Computed values

DFT-PBEsol predicts that trigonal Co1 Nb3 Ni2 Si3 in P3m1 ((0001) biaxial strain, ε = -1%) (remark: doubtful: the average over energy may be far from the value at the Fermi level itself, and can even change the other way) has an electronic DOS in a window of about ±0.2 eV centered on the Fermi energy of 0.517 states/eV per atom.
OFR2 gives rhombohedral Hf3 Nb2 O10 in R-3m a calculated Eg of 0.00 eV.
r2SCAN+rVV10 predicts that orthorhombic Cu6 Mn1 Ni5 in Immm (at 3 GPa) has a calculated Eg of 0.00 eV.
DFT-r2SCAN gives trigonal Co4 Cu5 Ni1 in P3m1 a formation energy per atom of 0.07 eV per atom.
DFT-PBEsol gives monoclinic K1 O2 V1 in C2/m (at the lattice parameters of KCrO2) a net magnetic moment μ of 0.00 μ_B/atom.
DFT (LDA) predicts that monoclinic BeP2 (beryllium diphosphide) in P21/c has a calculated Eg of 0.93 eV.
DFT-PBEsol predicts that monoclinic Au3 Cu1 Re1 in C2/c ((100) biaxial strain, ε = -2%) has an electronic DOS in a window of about ±0.2 eV centered on the Fermi energy of 0.828 states/eV per atom, a spin polarization P close to the Fermi level of -1.61 %, a maximum site-projected spin moment of 0.880 Bohr magnetons and an average in-plane stress (σxx + σyy)/2 (tensile > 0) of -7.174 GPa.
MS-B86bl gives tetragonal SnC (tin monocarbide) in P-4m2 an electronic DOS in a window of about ±0.2 eV centered on the Fermi energy of 0.317 states/eV per atom.
MACE-MPA-0 (machine-learned potential) gives VPtGa in Cmcm (-4.5% uniaxial strain along [010], other dimensions held) a strain energy of 30.29 meV/atom and a uniaxial normal stress (compression negative) of -16.18 GPa.
DFT-PBEsol gives orthorhombic Cd2 Pb2 Se1 Te3 in Amm2 an average volume per atom of 38.2 Å³/atom.
DFT-r2SCAN gives triclinic Mo3 O16 W1 Zr2 in P1 ((001) biaxial strain, ε = -0.5%) an average volume per atom of 13.0 Å³/atom.
DFT-r2SCAN predicts that a sheet of Au3Ga3Se4Te2 (on the lattice of In3Ga3Se4Te2) has an average distance from each atom to its closest neighbor of 2.479 Å, a z_max − z_min of the atomic positions of 6.275 Å and a mean distance d_avg of the 4 nearest atoms from the Au site of 2.782 Å.
PBEsol+DMFT predicts that Co4PdPt3 in Cm (+0.75% shear strain between [100] and [010]) has a calculated Eg of 0.00 eV.
DFT-HSE06 predicts that cubic Ir1 Li1 Sn1 Ti1 in F-43m has a B0 of 165 GPa.
HISS predicts that monoclinic Al1 Ga1 Ni2 Sn1 in Cm has a calculated Eg of 0.00 eV.
DFT-PBEsol gives tetragonal Fe1 Ge2 Mn1 in P4/mmm (P4/mmm-type order, 67% pairs of dissimilar atoms) an average volume per atom of 11.8 Å³/atom.
r2SCAN+rVV10 predicts that rhombohedral Co3 Ir1 Y2 in R-3m has an electronic DOS in a window of about ±0.2 eV centered on the Fermi energy of 0.677 states/eV per atom, a spin polarization P close to the Fermi level of -68.45 % and a maximum site-projected spin moment of 1.703 Bohr magnetons.
DFT-HSE06 gives orthorhombic ordered AuTe0.5S0.5 in Cmc21 an electronic DOS in a window of about ±0.2 eV centered on the Fermi energy of 0.191 states/eV per atom.
DFT-PBEsol gives tetragonal Cr1 F6 Hf1 in I4/mmm (magnetic ordering: ferromagnetic) a net magnetic moment μ of 0.50 μ_B/atom.
DFT-PBEsol predicts that tetragonal Ga4 V5 in I4/mmm ((001) biaxial strain, ε = +2.25%) has a calculated Eg of 0.00 eV.
DFT-PBEsol gives Fe2Co7Pt3 in Cm (-2% biaxial strain in the (001) plane) a d_max from Co to its first coordination shell of 2.710 Å and a strain perpendicular to the (001) plane of 1.573 %.
DFT (LDA) predicts that NaC in Fm-3m has a formation energy per atom of 2.59 eV per atom. As measured, Na2C2 (I41/acd) has a formation enthalpy of 4.1 kcal/mol.
PBEsol+D3 predicts that tetragonal Cu2 Ge1 S4 Sr1 in I-42m (remark: doubtful: it includes the strain energy of another functional's geometry) has a formation energy per atom of -0.86 eV per atom.
MACE-MPA-0 (machine-learned potential) gives tetragonal Ba1 Mg1 Ni5 P2 in P4/mmm a formation energy per atom of -0.55 eV per atom.
DFT-r2SCAN gives LaAlS3 in R-3c (+1.5% uniaxial strain along [1-100]) an average volume per atom of 20.6 Å³/atom.
r2SCAN+D3(BJ)-ATM gives monoclinic C6 F4 I2 in P21/c an average volume per atom of 17.7 Å³/atom. When it is measured, the volume is 17.39 Å³/atom (180 K, diffraction).
DFT-PBEsol gives tetragonal Hf1 Zn1 in P4/nmm a Debye temperature from elastic constants of 282.3 K.
DFT-HSE06 gives monoclinic Cr1 I4 Li2 in C2/m a crystallographic density Dx of 4.414 g/cm³, an average distance from each atom to its closest neighbor of 2.815 Å, a length of lattice vector a of 8.634 Å, a b of 11.66 Å, a lattice constant c of 4.292 Å and a conventional unit cell angle β of 93.26 deg.
DFT-HSE06 gives monoclinic tungstia in P21/c ([010]–[001] shear strain: +3%) a mh* (harmonic average over directions) of 1.616 m_e, a strain energy of 2.635 meV/atom and a shearing stress (τ) of 1.970 GPa.
DFT-PBEsol gives cubic Cs1 N2 V1 in Fd-3m (remark: doubtful) a mh* (harmonic average over directions) of 0.252 m_e.
HSEsol gives orthorhombic S8 Ta1 V1 W2 in Imm2 a calculated Eg of 0.00 eV.
DFT-r2SCAN predicts that cubic Ag1 Bi1 Sr2 in Fm-3m has an average volume per atom of 32.4 Å³/atom.